DFT results

When monoclinic ordered Zr0.5Ti0.5Se2 in P2/m (under biaxial strain of -0.5% in the (100) plane) is calculated with PBE+D3(BJ), the theoretical energy band gap is 0.0 eV.
When tetragonal RuCoAl2 intermetallic in P4/mmm (P4/mmm ordered phase, 33% dissimilar pairs) is calculated with rSCAN, the theoretical energy band gap is 0.0 eV.
When a nanosheet of Sb4S3SeTe2 is calculated with DFT-HSE06, the theoretical energy band gap is 1.1 eV.
We ran DFT-PBEsol on cubic Laves phase ZrIr2 and found that its theoretical energy band gap is 0.0 eV. When it is measured, the band gap is 0 eV (a metal, no gap).
We ran PBE+D3(BJ) on lautite (CuAsS) in Pnma (+1% biaxial strain in the (010) plane) and found that its theoretical energy band gap is 0.0 eV.
When hexagonal CuAl intermetallic in P-6m2 is calculated with DFT (LDA), the theoretical energy band gap is 0.0 eV. When CuAl (C2/m) is measured, the band gap is 0 eV (metallic, no gap).
We ran DFT-PBEsol on rhombohedral GaBNSb in R3m (in the AlBNSb lattice) and found that its theoretical energy band gap is 0.0 eV.
When cubic sodium palladium fluoride Na2PdF6 in Fm-3m is calculated with HSE06@PBE, the theoretical energy band gap is 4.3 eV.
When theta-Al2O3 (uniaxial strain ε = +1.6% along [010]) is calculated with DFT (LDA), the theoretical energy band gap is 4.7 eV. In the lab, unstrained Al2O3 (θ, C2/m) shows a band gap of 7.4 eV.
When orthorhombic tin oxide SnO in Cmc2_1 is calculated with DFT-HSE06, the theoretical energy band gap is 2.1 eV. As measured, SnO (P4/nmm) has a band gap of 0.7 eV (indirect, approximate).
When orthorhombic InB3N4 in Pmm2 is calculated with r2SCAN+rVV10 (remark: doubtful: so small a gap may close between the k-points), the theoretical energy band gap is 0.1 eV.
When cubic Cu3Co intermetallic in Fm-3m (in the Cu3Al lattice) is calculated with DFT-PBE, the theoretical energy band gap is 0.0 eV.
We ran HSE06@PBE on cubic potassium tantalum oxide KTaO3 in Pm-3m and found that its theoretical energy band gap is 3.9 eV. Experiment gives it a band gap of 3.5 eV (perovskite).
We ran PBE0@PBE on monoclinic K2SbNbO6 in Pm ([100], [010] shear strain component = +3%) and found that its theoretical energy band gap is 3.2 eV.
We ran LDA (VWN) on full-Heusler Co2MnGe and found that its theoretical energy band gap is 0.0 eV. In experiments on it, the band gap is 0 eV (L21 Heusler, metallic, no gap).
When cubic ordered Zn0.25Cd0.75Se in P-43m is calculated with WC, the theoretical energy band gap is 0.7 eV.
When trigonal GeBi3InTe7 in P3m1 is calculated with vdW-DF2, the theoretical energy band gap is 0.2 eV.
When CuAu-type In0.5Ga0.5P is calculated with GW (G0W0 from PBE), the theoretical energy band gap is 1.7 eV. Measurements on In0.5Ga0.5P (alloy, F-43m) find a band gap of 1.9 eV (295 K).
When rutile FeF2 in P4_2/mnm ([110], [001] shear strain component = +1.12%) is calculated with DFT-HSE06 (remark: doubtful: the step to a band edge, which was taken from another method's bands, may not hold here), the theoretical energy band gap is 3.6 eV.
We ran revPBE on orthorhombic FeCoPd2 intermetallic in Pmmm and found that its theoretical energy band gap is 0.0 eV.
We ran GW (G0W0 from PBEsol) on tetragonal Ga2AlPAs2 in I-4m2 (under biaxial strain of +1% in the (001) plane) and found that its theoretical energy band gap is 1.7 eV.
We ran HSE06@PBE on a nanosheet of BiSbTe3 and found that its theoretical energy band gap is 1.2 eV.
When rhombohedral lithium bismuth oxide LiBiO2 in R-3m is calculated with MS2, the theoretical energy band gap is 1.2 eV.
When tetragonal lead hafnium titanium oxide Pb3HfTi2O9 in P4mm is calculated with DFT-HSE06, the theoretical energy band gap is 3.1 eV.
When trigonal indium scandium nitride In5ScN6 in P31m (in the In5AlN6 lattice) is calculated with DFT-PBEsol, the theoretical energy band gap is 0.8 eV.
We ran DFT-PBE on tetragonal sodium lanthanum titanium oxide NaLaTi2O6 in I-42m (uniaxial strain ε = -0.75% along [001]) and found that its theoretical energy band gap is 2.0 eV.
We ran DFT-PBE on rhombohedral indium gallium aluminum arsenide In2Ga2AlAs5 in R3m (under biaxial strain of +3% in the (0001) plane) (remark: doubtful: the gap is so narrow that the bands may be crossed or inverted) and found that its theoretical energy band gap is 0.1 eV.
We ran GLLB-SC on Na3Ba3BiP2 in P-6 (+5.4% shear strain between [0001] and [11-20]) and found that its theoretical energy band gap is 1.6 eV.
When orthorhombic strontium zirconium titanium oxide Sr2ZrTiO6 in Amm2 (pressure: 4 GPa) is calculated with PW91, the theoretical energy band gap is 2.7 eV.
We ran r2SCANh on ScLuO3 in R32 and found that its theoretical energy band gap is 5.9 eV.
When RhCo in P-6m2 (-2% biaxial strain in the (0001) plane) is calculated with DFT (LDA), the theoretical energy band gap is 0.0 eV.
When TaNb3Co8 in P3m1 (spins alternating (11-20) planes) is calculated with vdW-DF, the theoretical energy band gap is 0.0 eV.